First-principles data

r2SCAN+D4 gives tetragonal CH4N2Se (No. 113) (+3% biaxial strain in the (001) plane) a calculated electronic band gap of 3.73 eV.
HSE06 gives tetragonal IrPdNi4Ge4Si2 (No. 107) (+2.4% biaxial strain in the (100) plane) a calculated electronic band gap of 0.00 eV.
TASK predicts that Na2ZnSiSe4 (I-4) (at 4 GPa) has an effective mass of electrons of 1.00 m_e.
r2SCAN+SOC gives monoclinic strontium calcium germanide SrCa3Ge6 (No. 6) a DOS near EF (about ±0.2 eV) of 0.185 states/eV per atom.
HSE06 predicts that Sc5PSe4 (I4/m) (+1.6% uniaxial strain along [100]) has a calculated electronic band gap of 0.00 eV.
r²SCAN predicts that orthorhombic Cu2CdSiS4 (No. 39) has a cell volume per atom of 19.5 Å³/atom. When Cu2CdSiS4 (Pmn21) is measured, the volume is 19.24 Å³/atom (diffraction).
r²SCAN gives tetragonal molybdenum iron boride (No. 127) (+1.6% biaxial strain in the (110) plane) a net magnetization of 0.49 μB/atom.
GGA-PBEsol gives wurtzite cadmium selenide (+1.2% uniaxial strain along [1-100]) an effective mass of electrons of 0.05 m_e. As measured, unstrained CdSe (P63mc) has an electron mass of 0.13 m_e (at Γ).
HISS predicts that orthorhombic YLu2Sc3Pd6 intermetallic (No. 71) (+0.5% uniaxial strain along [001]) has a DOS near EF (about ±0.4 eV) of 0.475 states/eV per atom.
GGA-PBEsol gives hexagonal Zr2TeSe (No. 187) a cell volume per atom of 21.1 Å³/atom.
BLYP predicts that tetragonal SrCuAsF (No. 129) has a DOS near EF (about ±0.2 eV) of 0.382 states/eV per atom.
r²SCAN predicts that orthorhombic Sc2VAsO8 (No. 38) (+2.25% biaxial strain in the (001) plane, other dimensions held) (remark: doubtful: two programs disagree under PBEsol) has an E_strain of 9.009 meV/atom.
HSE06 gives orthorhombic Mg2Sn2PAs3 (No. 38) (remark: doubtful: it includes the strain energy of another functional's geometry) an energy relative to the C2 ordering of 74.55 meV/atom.
DSH predicts that Ge2H4O2SSe (Pc) has a calculated electronic band gap of 4.24 eV.
CAM-B3LYP predicts that Li4Co7O16 (P21) has a net magnetization of 0.41 μB/atom.
GGA-PBEsol predicts that monoclinic cobalt diselenide (No. 12) (at 9 GPa) has a calculated electronic band gap of 0.00 eV. As measured, CoSe2 (pyrite, Pa-3) at ambient pressure has a band gap of 0 eV (a metal, no gap).